Calculated properties

Crystal; Space group; Case; Functional; Average volume per atom [Å³ per atom]; experiment
InZn2Cl5; Fd-3m, #227; -; r2SCAN+rVV10; 27.1; -
TaMoSbTe3; Pmn21; -; r2SCAN+D4; 25.6; -
AgLiKSbS4; P-42_1m, #113; -; r2SCAN; 24.7; -
Ba7Cl2F12; P-6, #174; -; r2SCAN; 19.4; -
Be6Zn7TlPS13; R3, #146; -; r2SCANh; 17.8; -
GaFe8Mn2KAs4; P2/m, #10; -; r2SCAN; 15.6; -
Bi4Sr9Ba3I4Br8; C2, #5; -; HSE06; 43.2; -
Hf3GaN2; P6_3/mmc, #194; -; r2SCAN; 14.1; -
Na3LuY2P6S18; P2_1, #4; -; r2SCAN+rVV10; 21.3; -
Sn3Dy4O12; P-1, #2; -; r2SCAN; 13.1; -
Ca9ZnAs6O26; P1, #1; -; r2SCAN+rVV10; 13.1; -
NiAs-type TiTe; P63/mmc; no spin; r2SCAN+rVV10; 21.0; TiTe (P63/mmc): volume = 20.34 Å³/atom (diffraction)
BaBi3; Pm-3m; -; r2SCAN; 34.1; -
Ba4Pm2Cu5TaO14; P4/mbm; -; r2SCAN; 14.1; -
AlTeI; Pnma, #62; -; r2SCAN; 37.5; -
TiWC2; P63/mmc; -; r2SCAN; 10.1; -
TiNbO7P; P1, #1; -; r2SCAN; 11.5; -
Tl5Pd19; Pmmm, #47; -; r2SCAN; 16.3; -
ReCu2O5; P-1, #2; -; r2SCAN; 13.4; -
Y4V3SiO16; Cm; -; r2SCAN+U; 13.1; -
Zr7N8; Fmm2, #42; -; r2SCAN; 12.7; -
α-MoNa2O4; -; -; r2SCANh; 13.2; volume = 13.50 Å³/atom (298 K, diffraction)
Sc2BAs3O12; P63/m; -; r2SCAN; 13.6; -
Sc14Al5Hf2N12; Pmma; -; r2SCAN; 13.4; -